Computed values

AgCuIn in I4mm, (100) biaxial strain, ε = -3%; PET-MAD-S 1.6 (machine-learned potential); volume 17 Å³ per atom
Cu2Mg3Rh in P-3m1; PET-OMat-S (machine-learned potential); volume 15 Å³ per atom
AgNa2YCl6 in R3; r2SCAN meta-GGA; volume 26 Å³ per atom
Ca2PdRh3 in R-3m; HSE06 hybrid DFT; volume 18 Å³ per atom
B6Hf2Zr in P6/mmm; DFT (PBEsol); volume 10 Å³ per atom
HfPd6Zn in P4/mmm, (001) biaxial strain, ε = -0.75%; DFT (PBEsol); volume 15 Å³ per atom
AlCuSe2 in P42/m; r2SCAN meta-GGA; volume 26 Å³ per atom [expt.: AlCuSe2 (I-42d): volume 21.54 Å³/atom (diffraction)]
GeO8SSe in Cm; PBEsol+D3(BJ); volume 13 Å³ per atom